SrAg5 (P6/mmm), -3% biaxial strain in the (11-20) plane | HSE06 | calculated energy band gap 0.0 eV
Zr3NbTi4Ge4 (Amm2) | r2SCAN | calculated energy band gap 0.0 eV
kesterite-type MgCu2SnSe4, [110], [001] shear strain component = +4.5% | HSE06 | calculated energy band gap 0.9 eV
Pb3Si5 (Pmm2) | PBEsol | calculated energy band gap 0.0 eV
NbMo7C4 (P3m1) | r²SCAN+D3(BJ)-ATM | calculated energy band gap 0.0 eV
SrZrO2Te (P4mm) | HSE06 | calculated energy band gap 1.9 eV
monoclinic HfO2 (P21/c), at 6 GPa | LDA | calculated energy band gap 4.3 eV [observed: HfO2 (monoclinic, P21/c) at ambient pressure: band gap 6.0 eV (approximate)]
AuCoS2 (R-3m) | PBEsol | calculated energy band gap 0.2 eV
Ga4In (C2/m) | r2SCAN | calculated energy band gap 0.0 eV
Al4P3Sb (Amm2) | HSE06 | calculated energy band gap 1.0 eV
In3Li (Pm-3m), fixed In3Ga cell | TM | calculated energy band gap 0.0 eV
PbYAgS2Se (Cmcm) | HSE06 | calculated energy band gap 1.9 eV
ScCuS2 (R-3m) | PBEsol | calculated energy band gap 1.0 eV [observed: ScCuS2 (P3m1): band gap 2.05 eV (powder, diffuse reflection spectroscopy)]
Cu (Fm-3m), +2% uniaxial strain along [001], other dimensions held | HSE06 | calculated energy band gap 0.0 eV [observed: unstrained Cu (Fm-3m): band gap 0 eV (a metal, no gap)]
MgHg2SeTe2 (P3m1) | PBE0 | calculated energy band gap 0.9 eV
CoPt2Ni (P2/m), ε_biax = -1.2% in the (001) plane | LDA | calculated energy band gap 0.0 eV
Ir6Cd3Al2Ga (Cmmm) | LDA | calculated energy band gap 0.0 eV
Lu2BiPO8 (C2) | HSE06 | calculated energy band gap 3.2 eV
Mg3HgS4 (P-43m), +1% biaxial strain in the (110) plane | DD-r²SCANH+SOC | calculated energy band gap 3.6 eV
Nowotny–Juza LiMgAs | DD-RSH-CAM | calculated energy band gap 2.1 eV
Ga4AlN4P (R3m) | HSE06 | calculated energy band gap 0.0 eV
GdCoSi3 (Fmm2) | PBEsol+DMFT (remark: 4f levels left out) | calculated energy band gap 0.0 eV
ErPtSb (F-43m) | SOGGA11 | calculated energy band gap 0.0 eV
α-Sn, uniaxially strained by +0.8% along [001] | HSE06 | calculated energy band gap 0.0 eV [observed: unstrained Sn (α (gray tin), Fd-3m): band gap 0.0 eV (zero-gap)]
BaLa (P-3m1), fixed BaSr cell | HSE06 | calculated energy band gap 0.0 eV
Na2GeBr2Cl2 (Cmmm) | WC | calculated energy band gap 2.8 eV
ScTaP2 (I41/amd) | PBEsol | calculated energy band gap 0.0 eV
TiSe2Br2 (C2/m) | GW (G0W0 from PBEsol) | calculated energy band gap 1.8 eV
TaNb3P4 (Cm) | MS0 | calculated energy band gap 0.0 eV
HfPdAuIn (Imm2) | r2SCAN | calculated energy band gap 0.0 eV
YRu (P63/mmc) | optPBE-vdW | calculated energy band gap 0.0 eV
CsRbGeCl4 (I4mm) | HISS | calculated energy band gap 2.6 eV